SevenNet-0 (machine-learned potential) gives LiAg3 in #139 a volume of 17 Å³ per atom.
PBE predicts that Ti2HfMoSi4 in Pmm2 has a volume of 16 Å³ per atom.
revPBE gives GeHfO4 in #65 a volume of 12 Å³ per atom. In experiments on GeHfO4 (I41/a), the volume is 10.34 Å³/atom (diffraction).
LDA predicts that hcp elemental magnesium in #194 has a volume of 22 Å³ per atom. Experiment gives it a volume of 23.79 Å³/atom (diffraction).
rev-vdW-DF2 predicts that TiSe (titanium(II) selenide) in #194 has a volume of 17 Å³ per atom. Measurements on it find a volume of 17.06 Å³/atom (diffraction).
MACE-MPA-0+D3(BJ) (machine-learned potential) predicts that ZrSSe in #156 has a volume of 23 Å³ per atom.
PBE predicts that SnGeSe2 in #166 ((11-20) biaxial strain, ε = -1.5%) has a volume of 25 Å³ per atom.
PBE gives ScNbO4 in P-4m2 a volume of 11 Å³ per atom.
PBE+D3(BJ) gives As2PBr in #156 a volume of 21 Å³ per atom.
SevenNet-l3i5 (machine-learned potential) predicts that RuNi3Si4 in #6 has a volume of 13 Å³ per atom.
PBEsol gives GeSiO4 in #5 ((001) biaxial strain, ε = +1.6%) a volume of 16 Å³ per atom.
r²SCAN gives InGa in #221 a volume of 22 Å³ per atom.
PBE gives Mg3ZnO4 in #221 ((001) biaxial strain, ε = -0.8%) a volume of 10 Å³ per atom.
PBE gives VFe2Al in Fm-3m (-4.5% uniaxial strain along [001]) a volume of 11 Å³ per atom.
PET-OMAD-S (machine-learned potential) predicts that beta-niobium subnitride has a volume of 13 Å³ per atom.
LDA gives RuRh in #166 a volume of 13 Å³ per atom.